Task: estimate the revPBE result for ScGaAs2O8 [P-4].
Answer: volume 19.8 Å³ per atom

Task: estimate the GGA-PBEsol result for ScAg3C [Pm-3m, cubic].
Answer: volume 15.9 Å³ per atom

Q: What does DFT-LDA give for HfW [Pm-3m, cubic] (+2.4% biaxial strain in the (110) plane)?
A: The volume is 17.8 Å³ per atom.

Q: What does GGA-PBE give for InGaP2 [P3m1, trigonal] (-0.75% biaxial strain in the (10-10) plane)?
A: The volume is 23.4 Å³ per atom.

Experimentally, Ru2Hg2O7 (Fd-3m) has a volume of 12.06 Å³/atom (293 K, diffraction).
Q: What does MACE-MPA-0 (machine-learned potential) give for Ru2Hg2O7 [Fd-3m, cubic]?
A: The volume is 12.7 Å³ per atom.

Q: What does SevenNet-0 (machine-learned potential) give for Bi2MoN2O2 [P-6m2, hexagonal] (at 2.5 GPa)?
A: The volume is 15.8 Å³ per atom.

Q: What does GGA-PBEsol give for LiPtCd2 [Fm-3m, cubic]?
A: The volume is 16.7 Å³ per atom.

Q: What does DFT-LDA give for Bi2MnAlO6 [P4/mmm, tetragonal]?
A: The volume is 10.6 Å³ per atom.

Task: estimate the DFT-LDA result for In3AlSbAs3 [P3m1, trigonal].
Answer: volume 27.4 Å³ per atom

In the lab, CaZrO3 (Pm-3m) shows a volume of 12.99 Å³/atom (diffraction).
Task: estimate the rigid-ion Morse (force field) result for cubic perovskite calcium zirconate.
Answer: volume 14.0 Å³ per atom

Q: What does MACE-MPA-0 (machine-learned potential) give for YInN2 [C2/m]?
A: The volume is 14.0 Å³ per atom.

Task: estimate the DFT-LDA result for W2MoO9 [Cmmm] (-1.5% biaxial strain in the (010) plane).
Answer: volume 14.3 Å³ per atom

Task: estimate the MACE-MPA-0 (machine-learned potential) result for spinel cadmium aluminate [Fd-3m, cubic].
Answer: volume 10.8 Å³ per atom

Task: estimate the SevenNet-0 (machine-learned potential) result for Ca2BiTaO6 [P4/mmm].
Answer: volume 15.1 Å³ per atom

Q: What does GGA-PBE give for NaYZr2O6 [Fm-3m, cubic]?
A: The volume is 14.0 Å³ per atom.

Task: estimate the PET-OMAD-S (machine-learned potential) result for Cs2ClBr [P4mm, tetragonal] (-1.5% biaxial strain in the (001) plane).
Answer: volume 35.0 Å³ per atom